Calculated properties

## dihafnium silicide (Hf2Si) [P6_3/mmc]
DFT (LDA) results
volume: 17.4 Å³/atom

## AlCuPtNb [F-43m]
DFT-PBEsol results
elastic constant C44: 73.36 GPa
Poisson's ratio (Hill average): 0.418

## Al2Mo5W [P-4m2]
DFT (r2SCAN) results
lattice constant a: 4.939 Å
lattice constant c: 4.974 Å
density: 9.820 g/cm³
mean distance to the nearest neighbour: 2.545 Å

## CuSnF6 [P-1]
AM05 results
remark: doubtful
volume: 12.7 Å³/atom
expt.: volume = 13.44 Å³/atom (diffraction)

## HfY2MgO6 [R3]
r²SCAN0 results
volume: 12.5 Å³/atom

## Pb2Sn2Se2STe [Pmmm]
hybrid DFT (HSE06) results
volume: 28.9 Å³/atom

## SrMg2As2 [P-3m1]
hybrid DFT (HSE06) results
calculated smallest direct gap: 2.345 eV

## Zn2ScIn3O8 [R-3m]
hybrid DFT (HSE06) results
density: 6.146 g/cm³
mean distance to the nearest neighbour: 2.066 Å
lattice constant a: 6.296 Å
lattice constant c: 15.30 Å
mean distance from the In site to its 6 nearest neighbours: 2.171 Å

## Al2InLi3Se6 [I-4]
PET-MAD-S 1.6 (machine-learned potential) results
volume: 24.2 Å³/atom

## AlZnMn4 [Cmmm]
r²SCAN+rVV10 results
volume: 11.3 Å³/atom

## Al3CuNbTi [R3m]
DFT (r2SCAN) results
volume: 15.0 Å³/atom

## KAgO2 [C2/c], +1.5% biaxial strain in the (001) plane, other dimensions held
DFT (r2SCAN) results
remark: without LO-TO splitting
top optical phonon: 592 cm-1

## Au2SiS3 [Cc]
vdW-DF3-opt1 results
calculated band gap: 1.42 eV

## B2PAs [P-4m2], -0.75% biaxial strain in the (100) plane
DFT-PBEsol results
remark: without LO-TO splitting
top optical phonon: 771 cm-1

## strontium disulfide (SrS2) [I4/mcm]
rMS-RPBEl results
calculated smallest direct gap: 2.581 eV

## BaCa3S4 [P4/mmm]
hybrid DFT (HSE06) results
calculated smallest direct gap: 3.173 eV